Computed values

Q: What does MACE-MPA-0 (machine-learned potential) give for In2SeBrCl3 (space group Fmm2, #42)?
A: The average volume per atom is 33.3 Å3/atom.

Q: What does r2SCAN+D3(BJ) give for SnTaZrSe6 (space group P3m1, #156)?
A: The average volume per atom is 24.5 Å3/atom.

Task: estimate the DFT-HSE06 result for CdMg2S3 (space group Cc, #9).
Answer: average volume per atom 23.6 Å3/atom

Q: What does DFT-PBEsol give for Ag3NaSiSe4 (space group P-43m, #215)?
A: The frequency of the lowest Γ-point optical mode (negative values denote imaginary frequencies) is -29.55 cm⁻¹ and the extraordinary minus ordinary refractive index is 0.000.

In experiments on SiC (cubic, F-43m), the smallest direct gap is 6.0 eV (300 K).
Q: What does DFT-HSE06 give for 4H-SiC?
A: The calculated lowest direct bandgap is 4.437 eV.

Task: estimate the AM05 result for SnSi4Ge5 (space group R3m, #160).
Answer: N(E) within ~0.2 eV of EF 0.066 states/eV per atom

Task: estimate the OFR2 result for Tl3TeCl (space group C2/m, #12) (remark: doubtful: it includes the strain energy of another functional's geometry).
Answer: formation energy per atom -0.55 eV per atom

Q: What does PET-OMat-S (machine-learned potential) give for MgBaPH (space group P3m1, #156)?
A: The average volume per atom is 21.5 Å3/atom.

Experimentally, WSe2 (P63/mmc) has a volume of 20.15 Å³/atom (diffraction).
Task: estimate the SevenNet-l3i5+D3(BJ) (machine-learned potential) result for 2H-WSe2.
Answer: average volume per atom 20.0 Å3/atom

Task: estimate the DFT-PBEsol result for Mg2CdZnO4 (space group P-4m2) (+0.5% uniaxial strain along [001]).
Answer: frequency of the lowest Γ-point optical mode (negative values denote imaginary frequencies) 76.17 cm⁻¹, average high-frequency dielectric constant 4.194 and directionally averaged long-wavelength refractive index 2.048

Q: What does DFT-r2SCAN give for InCdAsS (space group R3m, #160) (uniaxial strain ε = +1.5% along [0001])?
A: The average volume per atom is 27.3 Å3/atom.

Task: estimate the DFT-r2SCAN result for NiZn (space group R-3m, #166).
Answer: density 8.325 g cm⁻³, avg. NN distance rNN 2.443 Å, cell length a 4.816 Å, lattice parameter c 11.09 Å and average Zn-site bond length (first coordination sphere) 2.722 Å

Task: estimate the PET-MAD-S 1.6 (machine-learned potential) result for Cd2SSe (space group R3m, #160).
Answer: average lattice thermal conductivity at 300 K 8.281 W m⁻¹ K⁻¹, lattice contribution to the thermal conductivity normal to the c axis at 300 K 7.862 W m⁻¹ K⁻¹, c-axis lattice thermal conductivity at 300 K 9.120 W m⁻¹ K⁻¹ and average κL at 300 K (isotopically pure) 8.500 W m⁻¹ K⁻¹

Q: What does DFT-r2SCAN give for V2Mn3O8 (space group P-1, #2)?
A: The density is 3.919 g cm⁻³, the avg. NN distance rNN is 1.792 Å, the cell length a is 5.356 Å, the b-axis length is 5.357 Å, the lattice parameter c is 6.753 Å and the average Mn-site bond length (first coordination sphere) is 2.075 Å.

In experiments on unstrained FeLaO3 (Pnma), the ordered moment is 4.65 μB (for Fe, 43 K, neutron powder diffraction).
Task: estimate the HSE12 result for rhombohedral FeLaO3 (uniaxial strain ε = -3% along [0001]).
Answer: maximum local spin moment 4.228 μB

Q: What does DD-r2SCANH give for MgCu2SiTe4 (space group I-42m, #121)?
A: The calculated lowest direct bandgap is 1.680 eV.